First-principles data

formula  space group  system  method  remark  result  measured
CsGaSb4Si2Se12  #112  -  r2SCAN+rVV10  -  density ρ 4.79 g cm⁻³; energy above the lowest-energy combination of other phases 14 meV atom⁻¹; atomization energy per atom 3.36 eV per atom  -
Zr<sub>3</sub>MnCa<sub>2</sub>O<sub>9</sub>  P-3, trigonal  -  r²SCAN  -  net magnetization 0.00 μ_B/atom  -
Zr4TaGe3  I4/mcm  -  r²SCAN  -  density ρ 8.38 g cm⁻³; energy above the lowest-energy combination of other phases 46 meV atom⁻¹; atomization energy per atom 6.08 eV per atom; DOS(E<sub>F</sub>) 0.57 per eV per atom  -
GdTaO4  P2/c  -  HSE06  -  calculated minimum direct band gap 6.08 eV  -
Ir<sub>8</sub>Sr<sub>3</sub>Ge<sub>7</sub>Si(001) surface  P4mm, tetragonal  slab: large  r²SCAN  -  adsorption energy E<sub>ads</sub> of H at the r2SCAN level -0.28 eV; CO adsorption energy (r2SCAN) -0.22 eV; atomic hydrogen adsorption energy minus CO adsorption energy from the r²SCAN meta-GGA -0.06 eV  -
Ti<sub>3</sub>La<sub>2</sub>O<sub>9</sub>(101) surface  Cm, monoclinic  -  r²SCAN  -  E<sub>surf</sub> 1.15 J m-2  -
W<sub>2</sub>Ge<sub>3</sub>Si  P-4m2, tetragonal  -  r²SCAN  -  shear modulus G 138 GPa; Young modulus 334 GPa  -
Ga<sub>5</sub>Y<sub>4</sub>Ba  Cmcm, orthorhombic  -  r2SCAN+rVV10  -  specific surface energy of the easiest face in its most favourable termination 0.16 J m-2; WF of the most easily formed facet in its most stable termination 2.11 eV  -
NbBi<sub>3</sub>O<sub>7</sub>  C222<sub>1</sub>, orthorhombic  H in an interstitial position  the study of a defect (r2SCAN, against HSE06's band edges)  -  defect formation enthalpy at mid-gap E<sub>F</sub> under the growth conditions most favourable to the defect 0.03 eV  -
AlNi<sub>7</sub>P(101) surface  Pmmm, orthorhombic  spin polarization neglected  LDA  -  E<sub>surf</sub> 2.50 J m-2  -
Mo<sub>4</sub>HgS<sub>8</sub>  Cmc2<sub>1</sub>, orthorhombic  -  r²SCAN  -  V/N 25.4 A^3/atom  -
Sc4Pt3Sn  P4/mmm  -  r²SCAN  -  V/N 18.9 A^3/atom  -
InRh<sub>2</sub>Hf<sub>2</sub>  P4/mbm, tetragonal  -  r²SCAN  -  formation enthalpy -0.78 eV per atom  -
Ca4TeS3  P21/m  -  r2SCAN+rVV10  -  net magnetization 0.00 μ_B/atom  -
Hf<sub>5</sub>Zn<sub>2</sub>N<sub>4</sub>  P6<sub>3</sub>/mmc, hexagonal  -  r²SCAN  -  net magnetization 0.00 μ_B/atom  -
Tm<sub>3</sub>DyO<sub>6</sub>  R3, rhombohedral  -  r²SCAN  -  K<sub>0</sub> 162 GPa  -
alpha-ZnP<sub>2</sub>  -  -  HSE06  -  calculated minimum direct band gap 2.26 eV  smallest direct gap 2.46 eV (optical spectra)
RhSc<sub>3</sub>S<sub>6</sub>  Fdd2, orthorhombic  -  r2SCAN+rVV10  -  K<sub>0</sub> 66 GPa  -
Nb3V  Fm-3m  -  r2SCAN+rVV10  -  shear modulus G 41 GPa; Young modulus 114 GPa  -
PbTlTi<sub>2</sub>Hf<sub>4</sub>B<sub>10</sub>  Pmn2<sub>1</sub>, orthorhombic  -  r²SCAN  -  elongation ratio of the Wulff shape 1.04; flatness of the crystal's equilibrium form 5.12; relative area of the most exposed facet family in the Wulff construction 72 %; Wulff-shape surface energy Σγ_hkl A<sub>hkl</sub>/ΣA_hkl 1.06 J m-2; formation energy ΔE<sub>f</sub> for a 5 nm crystallite -0.727 eV per atom; Wulff shape sphericity Ψ 0.61  -
AlGaAu  F-43m, cubic  -  r²SCAN  -  formation enthalpy -0.35 eV per atom  -
Fe<sub>5</sub>Mn<sub>2</sub>OF<sub>2</sub>  P2/m, monoclinic  -  r²SCAN  the magnetic order is undecided  net magnetization 1.43 μ_B/atom  -
Ga<sub>2</sub>PtNa(111) surface  Pnma, orthorhombic  -  r2SCAN+rVV10  -  E<sub>surf</sub> 0.94 J m-2  -
Ni<sub>4</sub>ScAs<sub>2</sub>  P4<sub>2</sub>/mnm, tetragonal  -  r²SCAN  -  formation enthalpy -0.61 eV per atom  -
ZrHfI<sub>8</sub>  P2/c, monoclinic  -  r²SCAN  -  formation enthalpy -1.07 eV per atom  -
LiNH<sub>2</sub>  P-42<sub>1</sub>m, tetragonal  -  vdW-DF3-opt2  -  formation enthalpy -0.54 eV per atom  LiNH2 (I-4): formation enthalpy -186.3 kJ/mol (powder)
Ta<sub>3</sub>LaO<sub>9</sub>  Pmma, orthorhombic  -  r²SCAN  -  net magnetization 0.00 μ_B/atom  -
AgErSe<sub>2</sub>  P2<sub>1</sub>2<sub>1</sub>2<sub>1</sub>, orthorhombic  -  r²SCAN  -  density ρ 7.39 g cm⁻³; energy above the lowest-energy combination of other phases 7 meV atom⁻¹  density 7.32 g/cm³ (orthorhombic, AgErSe2 type, X-ray density)
V<sub>8</sub>Bi<sub>7</sub>CaO<sub>32</sub>  P1, triclinic  -  r²SCAN  -  density ρ 6.35 g cm⁻³; energy above the lowest-energy combination of other phases 28 meV atom⁻¹; atomization energy per atom 5.22 eV per atom  -
GdNaO<sub>2</sub>  I4<sub>1</sub>/amd, tetragonal  -  r²SCAN  -  K<sub>0</sub> 100 GPa  -
Li<sub>2</sub>H<sub>4</sub>TeO<sub>6</sub>  C2/m, monoclinic  -  HSE06  -  calculated band gap E<sub>g</sub> 5.22 eV  -
Ti7V2PbSnC8  P3m1  -  r²SCAN  the magnetic order is undecided  net magnetization 0.02 μ_B/atom  -